Simulation summary

| Formula | Symmetry | System | Functional | Remark | Result | experiment |
|---|---|---|---|---|---|---|
| Mg3Cd4S4Se3 | P1 | - | DFT-HSE06 | - | calculated largest Eg near the Fermi energy 2.502 eV; calculated E_LUMO − E_HOMO 2.502 eV | - |
| Al5P4Sb | R3m | - | evGW@r2SCAN | - | calculated largest Eg near the Fermi energy 0.744 eV; calculated E_LUMO − E_HOMO 0.744 eV | - |
| BaH2O7Br2 | #15 | neutral Ar in an interstitial position (Ar_i), 24-site supercell | DFT-HSE06 | - | calculated largest Eg near the Fermi energy 6.038 eV; calculated E_LUMO − E_HOMO 6.038 eV | - |
| TiGeO4 | Cm | neutral Ti interstitial, 36-atom cell | PBEsol0 | - | calculated largest Eg near the Fermi energy 2.197 eV; calculated E_LUMO − E_HOMO 1.854 eV | - |
| Ca3SiO | #74 | Te-for-Si substitution (TeSi), 1 of 6 replaced | DFT-HSE06 | - | calculated largest Eg near the Fermi energy 0.549 eV; calculated E_LUMO − E_HOMO 0.000 eV | undoped Ca3SiO (Imma): band gap 0.87 eV (powder, diffuse reflectance) |
| tantalum pentoxide (Ta2O5) | #65 | Mo-for-Ta substitution (MoTa), 8.33% Mo substitution | DD-RSH-CAM | doubtful | calculated largest Eg near the Fermi energy 3.318 eV | undoped Ta2O5 (phase not stated): band gap 4.2 eV (300 K) |
| Sr4SbBr5 | #12 | neutral Sb-on-Br antisite (SbBr) (site 2 of 3), 30-site supercell | r2SCAN+rVV10 | - | calculated largest Eg near the Fermi energy 1.138 eV; calculated E_LUMO − E_HOMO 1.138 eV | - |
| Mg2Cd3S5 (magnesium cadmium sulfide) | #166 | Al-for-Cd substitution (AlCd) (site 2 of 2), 1 of 9 replaced | DFT-HSE06 | - | calculated largest Eg near the Fermi energy 2.001 eV; calculated E_LUMO − E_HOMO 0.000 eV | - |
| GaAl6BN8 | #115 | Mg-for-Al substitution (MgAl) (site 2 of 2), 1 of 12 replaced | DFT-r2SCAN | - | calculated largest Eg near the Fermi energy 3.789 eV; calculated E_LUMO − E_HOMO 0.000 eV | - |
| In7GaTe2Se6 | #6 | neutral vacant Se site (VSe) (site 3 of 6), 32-site supercell | HSE06+D3(BJ) | - | calculated largest Eg near the Fermi energy 0.804 eV; calculated E_LUMO − E_HOMO 0.804 eV | - |
| Tl5Te2Br | #140 | Cl-for-Br substitution (ClBr), 1 of 4 replaced | DFT-HSE06 | - | calculated largest Eg near the Fermi energy 0.516 eV; calculated E_LUMO − E_HOMO 0.516 eV | - |
| Pb2SeTe | #31 | - | DFT-r2SCAN | - | calculated largest Eg near the Fermi energy 0.858 eV; calculated E_LUMO − E_HOMO 0.858 eV | PbSe0.5Te0.5 (alloy, Fm-3m): band gap 0.3 eV (300 K, optical gap) |
| Cd4ZnSeTe4 | #8 | neutral vacant Te site (VTe) (site 2 of 4), 30-site supercell | DFT-r2SCAN | - | calculated largest Eg near the Fermi energy 1.539 eV; calculated E_LUMO − E_HOMO 1.539 eV | - |
| AgNCO | #63 | - | HSE06+D3(BJ) | - | calculated largest Eg near the Fermi energy 3.327 eV; calculated E_LUMO − E_HOMO 3.327 eV | optical gap 4.0 eV (optical) |
| ScGaAlInN4 | #6 | Cd-for-Sc substitution (CdSc), 1 of 4 replaced | DFT-HSE06 | - | calculated largest Eg near the Fermi energy 1.553 eV; calculated E_LUMO − E_HOMO 1.029 eV; cell spin magnetic moment 1 μB; max. atomic spin moment ms 0.507 μB | - |
| In2Ga4P5Sb | Cm | - | DFT-r2SCAN | - | calculated largest Eg near the Fermi energy 0.836 eV; calculated E_LUMO − E_HOMO 0.836 eV | - |
| Si2Se | - | neutral Si-on-Se antisite (SiSe) in a sheet, 24-site supercell | DFT-HSE06 | - | calculated largest Eg near the Fermi energy 0.912 eV; calculated E_LUMO − E_HOMO 0.912 eV | - |
| MgAl2TiO6 | R3 | S substituting for O (site 1 of 2), 1 in 24 | r2SCAN+D3(BJ) | doubtful: the cell isn't fully relaxed | calculated largest Eg near the Fermi energy 2.786 eV; calculated E_LUMO − E_HOMO 2.786 eV | - |
| La2ZnO4 (lanthanum zinc oxide) | #12 | - | DFT-r2SCAN | - | calculated largest Eg near the Fermi energy 3.569 eV; calculated E_LUMO − E_HOMO 3.569 eV | - |
| InGa5Sb6 | P3m1 | neutral In-on-Ga antisite (site 1 of 5), 48-atom cell | DFT-HSE06 | - | calculated largest Eg near the Fermi energy 0.466 eV; calculated E_LUMO − E_HOMO 0.466 eV | - |
| InSbSSe2 | - | neutral vacant In site (VIn) in a sheet, 35-site supercell | DFT-HSE06 | doubtful: the cells may differ in a second way, such as a distortion that only some of them made, so their differences needn't come from the stated change | calculated largest Eg near the Fermi energy 0.841 eV | - |
| GdSI | - | P-for-S substitution (PS) in a sheet, 1 of 12 replaced | DFT-HSE06 | - | calculated largest Eg near the Fermi energy 2.318 eV; calculated E_LUMO − E_HOMO 0.838 eV; cell spin magnetic moment 83 μB; max. atomic spin moment ms 6.870 μB | - |
| ScAlN2 (scandium aluminum nitride) | #6 | - | DFT-HSE06 | - | calculated largest Eg near the Fermi energy 4.429 eV; calculated E_LUMO − E_HOMO 4.429 eV | - |
| Ga8TeSe3S4 | #6 | P-for-S substitution (PS) (site 1 of 4), 1 of 8 replaced | N12 | - | calculated largest Eg near the Fermi energy 0.909 eV; calculated E_LUMO − E_HOMO 0.000 eV | - |
| AgAlTe2 | I-42d | Co substituting for Al, 1 in 8 | DD-RSH-CAM | doubtful: the step to a band edge, which was taken from another method's bands, may not hold here | calculated largest Eg near the Fermi energy 1.595 eV | undoped AgAlTe2 (chalcopyrite, I-42d): band gap 2.35 eV |
| Pt3SnSeS7 | P1 | N substituting for S (site 2 of 7), 1 in 28 | HSE06+D3(BJ) | - | calculated largest Eg near the Fermi energy 1.412 eV; calculated E_LUMO − E_HOMO 1.412 eV; cell spin magnetic moment 1 μB; max. atomic spin moment ms 0.748 μB | - |
| Sr4As2Te | #141 | - | DFT-HSE06 | - | calculated largest Eg near the Fermi energy 1.868 eV; calculated E_LUMO − E_HOMO 1.868 eV | - |
| Hf2N2O | #12 | C-for-N substitution (CN) (next to 4 Hf and 1 N), 8.33% C substitution | mBJ | doubtful | calculated largest Eg near the Fermi energy 1.629 eV | - |
| chalcopyrite silver aluminum selenide | - | P-for-Al substitution (PAl), 1 of 8 replaced | DFT-HSE06 | - | calculated largest Eg near the Fermi energy 1.555 eV; calculated E_LUMO − E_HOMO 1.555 eV | undoped AgAlSe2 (chalcopyrite, I-42d): band gap 2.55 eV |
| zircon-type yttrium orthovanadate | - | Pt-for-Y substitution (Pt_Y), 1 of 6 replaced | DD-RSH-CAM | - | calculated largest Eg near the Fermi energy 4.072 eV; calculated E_LUMO − E_HOMO 4.072 eV; cell spin magnetic moment 1 μB; max. atomic spin moment ms 0.571 μB | undoped YVO4 (I41/amd): optical gap 4.0 eV (approximate absorption edge) |
| Al3B3N5P | #8 | - | B3LYP | doubtful: a reported test of magnetic order or of stability may not show what is said of it | calculated largest Eg near the Fermi energy 3.409 eV; calculated E_LUMO − E_HOMO 3.409 eV | - |
| cadmium silicon phosphide (CdSiP2) | #122 | Se-for-Si substitution (SeSi), 1 of 8 replaced | DFT-HSE06 | - | calculated largest Eg near the Fermi energy 0.890 eV; calculated E_LUMO − E_HOMO 0.890 eV | undoped CdSiP2 (I-42d): band gap 2.2 eV |